{"formula": "SrSn3Te4", "sg": "R-3m", "case": "elements: metals", "xc": "r²SCAN+rVV10", "minimum site-exchange energy of two unlike atoms [eV]": -0.13}
{"formula": "Mg2Cu", "sg": "Fddd", "xc": "r2SCAN meta-GGA", "chlorine adsorption energy calculated with the r²SCAN functional [eV]": -2.08}
{"formula": "orthorhombic In3Pd2Mg(010) slab", "sg": "Cmcm, orthorhombic", "xc": "r2SCAN meta-GGA", "γ_surf [J/m2]": 1.0}
{"formula": "monoclinic TiGeTe4", "sg": "P2/m, monoclinic", "xc": "r²SCAN+D4", "calculated electronic band gap [eV]": 0.0}
{"formula": "tetragonal NiLaSi", "sg": "I41md, tetragonal", "case": "NM calculation", "xc": "r2SCAN meta-GGA", "enthalpy of formation [eV atom⁻¹]": -0.7}
{"formula": "cubic AcH3", "sg": "Fm-3m, cubic", "case": "atoms: as cut, against: InP", "xc": "G0W0 from r²SCAN", "calculated G₀W₀ gap [eV]": 1.82}
{"formula": "K4Hf5O12", "sg": "P-3m1", "case": "(10-11) surface", "xc": "r²SCAN+rVV10", "remark": "about 0.7 eV more on a face of like energy", "semi-local DFT electron affinity (EA) [eV]": 1.46, "depth of the valence band maximum below the vacuum level in semilocal DFT [eV]": 5.16}
{"formula": "monoclinic MnGe2Se4", "sg": "Cm, monoclinic", "xc": "r²SCAN+rVV10", "volumetric mass density [g/cm^3]": 5.45, "formation energy with respect to competing phases [meV per atom]": 57, "E_coh [eV atom⁻¹]": 3.61, "DOS at E_F [per eV per atom]": 0.28}
{"formula": "hexagonal Zr3MgC2", "sg": "P63/mmc, hexagonal", "xc": "r2SCAN meta-GGA", "enthalpy of formation [eV atom⁻¹]": -0.7}
{"formula": "BaCuBr3", "sg": "P21/c", "xc": "r²SCAN+rVV10", "bulk modulus [GPa]": 28}
{"formula": "monoclinic InSc2S4", "sg": "C2/m, monoclinic", "xc": "r2SCAN meta-GGA", "calculated electronic band gap [eV]": 2.0}
{"formula": "FeB-type TiSi(210) slab", "xc": "RPBE", "RPBE adsorption energy of H [eV]": -0.08, "RPBE adsorption energy of Cl [eV]": -1.11, "RPBE adsorption energy of H relative to that of Cl [eV]": 1.03}
{"formula": "monoclinic Cu2GeTe3", "sg": "Cc, monoclinic", "xc": "r²SCAN+rVV10", "net magnetic moment μ [μB per atom]": 0.0}
{"formula": "rhombohedral Sn3Bi2Te6", "sg": "R-3m, rhombohedral", "xc": "HSE06 hybrid DFT", "calculated lowest direct bandgap [eV]": 0.56, "calculated SOC-corrected band gap [eV]": 0.00}
{"formula": "monoclinic Pt9Dy2Ge3", "sg": "C2/c, monoclinic", "xc": "r2SCAN meta-GGA", "enthalpy of formation [eV atom⁻¹]": -0.8}
{"formula": "Bi5S8", "sg": "F-43m", "xc": "r²SCAN+rVV10", "bulk modulus [GPa]": 36}
{"formula": "orthorhombic ordered Hg0.5Cd0.5Te0.5Se0.5(102) slab", "sg": "I212121, orthorhombic", "xc": "r²SCAN+rVV10", "γ_surf [J/m2]": 0.3}
{"formula": "Hf2Zr3In3", "sg": "Immm", "case": "(001) surface", "xc": "RPBE", "remark": "on the first side of (001), next to Zr", "DFT-RPBE NH3 dissociation barrier starting from the gas-phase molecule [eV]": 0.27, "activation barrier E_a for NH3(ads) dissociation calculated with the RPBE functional [eV]": 1.06, "transition-state energy E_TS for dissociative adsorption of NH3 with the RPBE functional [eV]": 0.27, "RPBE energy of NH3 fragments coadsorbed on neighboring sites [eV]": -1.07}
{"formula": "cubic Re2VTi(311) slab", "sg": "Fm-3m, cubic", "xc": "r2SCAN meta-GGA", "work function Φ [eV]": 4.0}
{"formula": "delafossite-type CuNdO2", "xc": "r2SCAN meta-GGA", "remark": "4f levels left out", "calculated electronic band gap [eV]": 2.6, "measured": "optical gap = 3.14 eV (powder)"}
{"formula": "chalcopyrite Ga2AsP", "sg": "I-42d", "xc": "HSE06+D3", "net magnetic moment μ [μB per atom]": 0.0}
{"formula": "MgB2C2", "sg": "Cmce", "xc": "HSE06 hybrid DFT", "calculated electronic band gap [eV]": 1.9}
{"formula": "SbSiTe3", "sg": "R-3", "xc": "HSE06 hybrid DFT", "net magnetic moment μ [μB per atom]": 0.0}
{"formula": "CuNi2O4", "sg": "Fd-3m", "case": "(100) surface", "xc": "r2SCAN meta-GGA", "hydrogen adsorption energy calculated with the r²SCAN functional [eV]": -1.36, "adsorption energy of CH3 calculated with the r²SCAN functional [eV]": -0.05, "E_ads(H) − E_ads(CH3) (r²SCAN) [eV]": -1.30}
{"formula": "monoclinic RhNi3Si4", "sg": "Pm, monoclinic", "xc": "r2SCAN meta-GGA", "resistivity ρ at 300 K [μΩ·cm]": 38}
{"formula": "In2Ge2O7", "sg": "Fd-3m", "xc": "r2SCAN meta-GGA", "average volume per atom [A^3/atom]": 10, "measured": "In2Ge2O7 (C2/m): volume = 12.54 Å³/atom (diffraction)"}
{"formula": "orthorhombic ZnSr2S3", "sg": "Pnma, orthorhombic", "xc": "r2SCAN meta-GGA", "enthalpy of formation [eV atom⁻¹]": -1.9}
{"formula": "monoclinic AgGeSiP3", "sg": "Cm, monoclinic", "xc": "HSE06 hybrid DFT", "calculated electronic band gap [eV]": 0.3}
{"formula": "orthorhombic Hg3Rb2Se4", "sg": "Ibam, orthorhombic", "xc": "HSE06 hybrid DFT", "calculated electronic band gap [eV]": 2.1}
{"formula": "orthorhombic FeRe2Si(001) slab", "sg": "Imm2, orthorhombic", "xc": "r2SCAN meta-GGA", "remark": "on the ReFe side of (001), N next to Re, H to Fe and Re", "r2SCAN NH3* dissociation barrier [eV]": 1.07, "r2SCAN TS energy for NH3 dissociation relative to the gas-phase molecule and clean surface [eV]": -0.024}
{"formula": "tetragonal Zr8CrSi7O32", "sg": "I-4, tetragonal", "xc": "PBE0", "average volume per atom [A^3/atom]": 10}
{"formula": "monoclinic PdH6C4O4(001) slab", "sg": "P21/m, monoclinic", "xc": "the study of adsorption in HSE06+D4 (starting from r²SCAN+rVV10's structures)", "HSE06-D4 adsorption energy of CO [eV]": -0.17}